First-principles data

Compound	Space group	experiment	Functional	Remark	Result
Zr8C4O	P-4m2, tetragonal	-	the RPA on formation and cohesion (on r2SCAN's orbitals)	from hcp Zr	compound formation energy from RPA total energies -1.06 eV per atom
ScGe	Cmcm, orthorhombic	-	the RPA on formation and cohesion (on r2SCAN's orbitals)	-	compound formation energy from RPA total energies -0.83 eV per atom; cohesive energy in the random-phase approximation 4.73 eV per atom
LuZnFeO4	R3m, rhombohedral	-	the RPA on formation and cohesion (on r2SCAN's orbitals)	from ferromagnetic bcc Fe and O2 molecules	compound formation energy from RPA total energies -2.42 eV per atom
NiRhSn4	P4/mmm	-	the RPA on formation and cohesion (on r2SCAN's orbitals)	from white Sn	compound formation energy from RPA total energies -0.36 eV per atom
Hf4GaC2	Cmcm	-	the RPA on formation and cohesion (on r2SCAN's orbitals)	-	compound formation energy from RPA total energies -0.78 eV per atom; cohesive energy in the random-phase approximation 6.83 eV per atom
Ta6S	P-1, triclinic	-	the RPA on formation and cohesion (on r2SCAN's orbitals)	-	compound formation energy from RPA total energies -0.30 eV per atom; cohesive energy in the random-phase approximation 7.61 eV per atom
ScGa7N8	Cm	-	the RPA on formation and cohesion (on r2SCAN's orbitals)	-	compound formation energy from RPA total energies -0.74 eV per atom; cohesive energy in the random-phase approximation 4.56 eV per atom
FeGa4	Im-3m, cubic	-	the RPA on formation and cohesion (on r2SCAN's orbitals)	-	compound formation energy from RPA total energies -0.14 eV per atom; cohesive energy in the random-phase approximation 3.16 eV per atom
Ca2Bi	I4/mmm, tetragonal	-	the RPA on formation and cohesion (on r2SCAN's orbitals)	-	compound formation energy from RPA total energies -0.87 eV per atom; cohesive energy in the random-phase approximation 2.75 eV per atom
Y4C7	P21/c, monoclinic	-	the RPA on formation and cohesion (on r2SCAN's orbitals)	-	compound formation energy from RPA total energies -0.46 eV per atom; cohesive energy in the random-phase approximation 6.54 eV per atom
D022 TiAl3	I4/mmm	formation enthalpy -147.7 kJ/mol (298 K, direct reaction calorimetry)	the RPA on formation and cohesion (on r2SCAN's orbitals)	from hcp Ti	compound formation energy from RPA total energies -0.40 eV per atom
Sc6TeSe5	C2/m, monoclinic	-	the RPA on formation and cohesion (on r2SCAN's orbitals)	-	compound formation energy from RPA total energies -1.65 eV per atom; cohesive energy in the random-phase approximation 4.80 eV per atom
Sc3Bi2Te	P-62m, hexagonal	-	the RPA on formation and cohesion (on r2SCAN's orbitals)	-	compound formation energy from RPA total energies -0.99 eV per atom; cohesive energy in the random-phase approximation 4.17 eV per atom
Cu2Au3	I4/mmm	-	the RPA on formation and cohesion (on r2SCAN's orbitals)	-	compound formation energy from RPA total energies -0.07 eV per atom; cohesive energy in the random-phase approximation 3.35 eV per atom
rock-salt LaSb	-	formation enthalpy -1.353 eV/atom (300 K, direct-reaction isoperibol calorimetry)	the RPA on formation and cohesion (on r2SCAN's orbitals)	-	compound formation energy from RPA total energies -1.40 eV per atom
V3N2	R-3c, rhombohedral	-	the RPA on formation and cohesion (on r2SCAN's orbitals)	-	compound formation energy from RPA total energies -1.01 eV per atom
Sc3TaN4	Cmmm, orthorhombic	-	the RPA on formation and cohesion (on r2SCAN's orbitals)	-	compound formation energy from RPA total energies -1.88 eV per atom; cohesive energy in the random-phase approximation 6.75 eV per atom
rock-salt NbC	-	formation enthalpy -138.9 kJ/mol (298 K), cohesive energy 8.31 eV per atom (NaCl type)	the RPA on formation and cohesion (on r2SCAN's orbitals)	-	compound formation energy from RPA total energies -0.66 eV per atom; cohesive energy in the random-phase approximation 7.69 eV per atom
AcPt2Al	P63/mmc, hexagonal	-	the RPA on formation and cohesion (on r2SCAN's orbitals)	-	compound formation energy from RPA total energies -1.06 eV per atom; cohesive energy in the random-phase approximation 5.63 eV per atom
Sc5Sn3	P63/mcm, hexagonal	-	the RPA on formation and cohesion (on r2SCAN's orbitals)	from white Sn	compound formation energy from RPA total energies -0.77 eV per atom
Ta2Al4C5	R-3m, rhombohedral	-	the RPA on formation and cohesion (on r2SCAN's orbitals)	-	compound formation energy from RPA total energies -0.40 eV per atom; cohesive energy in the random-phase approximation 6.26 eV per atom
FeAl2O4	Fd-3m, cubic	formation enthalpy -472.18 kcal/mol (298 K)	the RPA on formation and cohesion (on r2SCAN's orbitals)	-	compound formation energy from RPA total energies -2.84 eV per atom; cohesive energy in the random-phase approximation 5.77 eV per atom
HfN	P63/mmc, hexagonal	HfN (B1, Fm-3m): formation enthalpy -88.2 kcal/mol (298 K); HfN (cubic, Fm-3m): cohesive energy 7.57 eV per atom (atomization energy from thermochemical data at 298 K)	the RPA on formation and cohesion (on r2SCAN's orbitals)	-	compound formation energy from RPA total energies -1.80 eV per atom; cohesive energy in the random-phase approximation 7.36 eV per atom
Fe6CoSi	P4/mmm, tetragonal	-	the RPA on formation and cohesion (on r2SCAN's orbitals)	from ferromagnetic hcp Co	compound formation energy from RPA total energies -0.08 eV per atom
MoSi2-type Ti2Pd	I4/mmm, tetragonal	-	the RPA on formation and cohesion (on r2SCAN's orbitals)	from hcp Ti	compound formation energy from RPA total energies -0.46 eV per atom
Ti5O2	C2/c, monoclinic	-	the RPA on formation and cohesion (on r2SCAN's orbitals)	from hcp Ti	compound formation energy from RPA total energies -1.65 eV per atom
ZrNb2C2	Immm, orthorhombic	-	the RPA on formation and cohesion (on r2SCAN's orbitals)	from hcp Zr	compound formation energy from RPA total energies -0.75 eV per atom
B2 ScIr	Pm-3m, cubic	formation enthalpy -179.4 kJ/mol (powder, direct synthesis calorimetry)	the RPA on formation and cohesion (on r2SCAN's orbitals)	-	compound formation energy from RPA total energies -1.08 eV per atom; cohesive energy in the random-phase approximation 6.67 eV per atom
Sc3AsTe2	C2/m, monoclinic	-	the RPA on formation and cohesion (on r2SCAN's orbitals)	from grey As	compound formation energy from RPA total energies -1.37 eV per atom
C54-TiSi2	-	formation enthalpy -42.9 kcal/mol (298 K)	the RPA on formation and cohesion (on r2SCAN's orbitals)	from hcp Ti	compound formation energy from RPA total energies -0.46 eV per atom
β-Mo2N	-	formation enthalpy -81.9 kJ/mol, or -0.283 eV per atom (at 298 K, by combustion calorimetry)	the RPA on formation and cohesion (on r2SCAN's orbitals)	-	compound formation energy from RPA total energies -0.27 eV per atom; cohesive energy in the random-phase approximation 6.08 eV per atom
ThTe	Pm-3m, cubic	-	the RPA on formation and cohesion (on r2SCAN's orbitals)	-	compound formation energy from RPA total energies -1.30 eV per atom